Calculated properties

With PBEsol, we obtain for antifluorite potassium hexabromoiridate(IV) (remark: without LO-TO splitting) a highest optical phonon frequency at Γ of 234 cm-1. Experiment gives it a highest zone-centre phonon of 233 cm⁻¹ (295 K, infrared spectroscopy). Calculations on B_S⁰ (site 2 of 4) in CaB₂S₄ (space group Cc, no. 9) (supercell of 42 atoms) with PBEsol yield a computed energy separation between the highest filled and lowest empty states of 0.697 eV. With PBEsol, we obtain for Ir2BiAsS2 (space group P21) a compression modulus of 162 GPa. With r2SCAN, we obtain for Al_Si (9-fold site) in Pt₂Y₃Si₃ (space group Cmcm, no. 63) (1-in-18 replacement) a substitutional energy of 0.94 eV. Calculations on the (11-20) surface plane of AgAuPdLa (space group R3m, no. 160) (6.9 Å thick) with HSE06 yield a vacuum work function of 3.73 eV. With MACE-MPA-0+D3(BJ) (machine-learned potential), we obtain for Znᵢ⁰ in ordered ZnS₀.₂₅Se₀.₇₅ (space group P-43m, no. 215) (32-atom host supercell, chemical potentials taken from the elemental phases) a formation enthalpy of 1.91 eV. With MACE-MPA-0 (machine-learned potential), we obtain for V_Fe⁰ in FeTaAs (space group Pnma, no. 62) (24-atom host supercell, chemical potentials taken from the elemental phases) a formation enthalpy of 0.46 eV. Calculations on Mo₂BiYN₆ (space group C2/c, no. 15) with PBEsol yield a computed band-gap energy of 1.33 eV. With r2SCAN+SOC, we obtain for Ge_Al in AlPdMgBa (space group R3m, no. 160) (1-in-8 replacement) (remark: doubtful: it includes the strain energy of another functional's geometry) a substitutional energy of -0.50 eV. Calculations on V_Te⁰ (3-fold site) in NiCa₂Te₄O₁₀Cl₂ (space group P-1, no. 2) (38-atom host supercell, chemical potentials taken from the elemental phases) with r2SCAN (remark: doubtful: it includes the strain energy of another functional's geometry) yield a formation enthalpy of 6.64 eV. Calculations on a neutral Rh vacancy in Fe2Ir9Rh (space group P4/mmm) (48-atom cell, from the pure elements) with r2SCAN+rVV10 (remark: doubtful: it includes the strain energy of another functional's geometry) yield a formation enthalpy of 1.97 eV. With r2SCAN, we obtain for Ge_Ta in zinc tantalate (space group P4₂/mnm, no. 136) (1-in-8 replacement) a cell parameter a of 4.713 Å, a c-axis length of 9.149 Å, a mean dopant–neighbour distance over the 6 closest atoms of 1.913 Å and a ΔV_atom/V_atom of -1.510 %. With LDA, we obtain for Al_Ga (12-fold site) in Ga₆Cu₄Y (space group P-6m2, no. 187) (1-in-18 replacement) an electronic DOS in a window of about ±0.4 eV centered on the Fermi energy of 0.322 states/eV per atom. Calculations on AlIr₂Ta₂Sb (space group I-42d, no. 122) with TASK (remark: doubtful) yield an average electron effective mass of 0.30 m0. Calculations on Ga₂PtNiMo₁₂ (space group Fm-3, no. 202) with SevenNet-0 (machine-learned potential) yield an atomic volume of 15.4 Å³/atom. With r2SCAN+rVV10, we obtain for the (010) surface of AgCoF4 (space group Cmmm) (14.5 Å film) (remark: not the ground state) an electron affinity of 6.80 eV. With PBEsol, we obtain for the (11-20) surface plane of Ni₄Pt₃ (space group R3m, no. 160) (6.6 Å thick) an electronic DOS in a window of about ±0.2 eV centered on the Fermi energy of 1.703 states/eV per atom, a spin polarization P close to the Fermi level of -54.29 % and a largest local magnetic moment (spin contribution) of 0.887 Bohr magnetons. Calculations on ordered GaSb₀.₅As₀.₅ (space group Cmmm, no. 65) with LDA (remark: doubtful: it includes the strain energy of another functional's geometry) yield a formation energy per atom of -0.11 eV per atom. With r2SCAN, we obtain for Pb substituting for Sn in UNi4Sn (space group F-43m) (1 in 4) an electronic DOS in a window of about ±0.4 eV centered on the Fermi energy of 0.962 states/eV per atom, a spin polarization P close to the Fermi level of 61.97 %, a net spin magnetization integrated over the cell of 1.223 Bohr magnetons and a largest local magnetic moment (spin contribution) of 1.774 Bohr magnetons. With r2SCAN, we obtain for Mo substituting for Ta in TaCr2 (space group Fd-3m) (25% Mo) an electronic DOS in a window of about ±0.4 eV centered on the Fermi energy of 1.090 states/eV per atom. With r2SCAN+rVV10, we obtain for MnCaCsCl₆ (space group C2, no. 5) (remark: doubtful) a directional harmonic mean hole mass ⟨1/m_h*⟩⁻¹ of 8.587 m0. With PBEsol+DMFT, we obtain for TiRuAl2 (space group F-43m) a largest lasting magnetic moment of any d shell in the paramagnetic regime of 0.044 Bohr magnetons and a maximum equal-time d-shell moment of 1.615 Bohr magnetons. With LDA, we obtain for Bi substituting for Zn in LiNbO3-type ZnSnO3 (space group R3c) (1 in 8) (remark: doubtful: it includes the strain energy of another functional's geometry) a substitutional energy of 2.74 eV. With BEEF-vdW, we obtain for Zr₂Hf₂C (space group C2/m, no. 12) a computed band-gap energy of 0.00 eV.